Crystal; Symmetry; System; Method; Remark; Result; experiment
molysite (ferric chloride); R-3, no. 148; 2D form, 1-layer; r2SCAN+rVV10; not the ground state; electron affinity 6.55 eV; -
zinc-blende ZnS; -; (110) face, 5.7 Å thick; r²SCAN; -; ionization potential 6.23 eV; ionisation energy 7.5 eV ((110) face, photoemission)
Al2NP; P3m1, no. 156; (11-20) face, 6.9 Å thick; GGA-PBEsol; -; ionization potential 5.32 eV; -
NiFeSb; R3m; Au substituting for Ni, 1 in 8; vdW-DF; doubtful; "net spin moment of the cell 0.060 μB; largest spin moment on one atom 3.029 μB"; -
Hg2ZnTe3; Imm2; (010) surface, 20.6 Å film; GGA-PBE; -; theoretical band gap 0.30 eV; -
diniobium carbide; P-3m1, no. 164; (11-20) face, 6.3 Å thick; GGA-PBE; -; work function 3.37 eV; -
Ge; P63/mmc; (10-10) surface, 10.3 Å film; vdW-DF2; doubtful: the cells may differ in a second way, such as a distortion that only some of them made, so their differences needn't come from the stated change; work function 4.15 eV; Ge (diamond, Fd-3m): work function 5 eV
hafnium nitride; P6_3/mmc, no. 194; (10-10) face, 10.8 Å thick; PET-MAD-S 1.6 (machine-learned potential); -; surface energy 2.46 J/m2; -
δ-tungsten mononitride; -; (11-20) face, 4.3 Å thick; revPBE; -; density of states within about 0.2 eV of the Fermi level 0.679 states/eV per atom; -
In4NPAs2; Cm, no. 8; -; GGA-PBE; -; volume 24.9 Å³/atom; -
molybdenum boride (Mo5B6); Cmmm, no. 65; -; GGA-PBEsol; -; density of states within about 0.4 eV of the Fermi level 0.398 states/eV per atom; -
ScAgP2S6; P-31c, no. 163; 2D form, 1-layer; r²SCAN; doubtful; hole mass (harmonic mean over directions) 0.815 m_e; -
NaSnP; P63mc; (11-20) surface, 9.8 Å film; PBE0@PBE; -; ionization potential 4.39 eV; -
β-NaFeO2-type magnesium silicon nitride; -; C-for-N substitution (site 1 of 2), 1 in every 16 substituted; GGA-PBE; doubtful: it includes the strain energy of another functional's geometry; substitution energy 4.08 eV; -
Li-Bi compound LiBi; P4/mmm, no. 123; -; WC; -; mean Fermi velocity 13.76 10⁵ m/s; -
tantalum tungsten molybdenum silicide (TaWMo2Si8); Pmmm, no. 47; neutral Si vacancy (next to 4 Mo, 5 Si and 1 Ta), 24-atom supercell, elemental reference states; GGA-PBEsol; -; formation energy 3.22 eV; -
titanium diselenide; -; 2D form; PBEsol+SOC; -; density of states within about 0.4 eV of the Fermi level 0.301 states/eV per atom; -
SnSb2Se2Te2; R3m, no. 160; 2D form, 1-layer; rVV10; -; "mean distance to the nearest neighbour 2.975 Å; height between the outermost atoms 11.28 Å; lattice constant a 4.248 Å"; -
ordered GaSb0.25As0.5P0.25; P-42m, no. 111; -; SCAN; doubtful: it includes the strain energy of another functional's geometry; formation energy -0.29 eV/atom; -
orthorhombic palladium disulfide; Pbca, no. 61; 2D form, 1-layer; r²SCAN; doubtful: it includes the strain energy of another functional's geometry; formation energy -0.31 eV/atom; -
ordered Ta0.375Nb0.625N; Pm, no. 6; -; GGA-PBEsol; -; density of states within about 0.4 eV of the Fermi level 0.191 states/eV per atom; -
ordered In0.5Ga0.25Al0.25Sb0.25As0.75; Cm, no. 8; -; vdW-DF-C09; -; volume 27.5 Å³/atom; -
antifluorite lithium oxide; -; (111) face, 5.3 Å thick; PBE+D3; -; ionization potential 4.10 eV; -
chalcopyrite copper gallium diselenide; -; Ni-for-Cu substitution, 1 in every 8 substituted; GGA-PBE; -; "lattice constant a 5.680 Å; lattice constant c 11.29 Å; mean distance from the doped site to its 4 nearest neighbours 2.370 Å; change in volume per atom -0.342 %"; -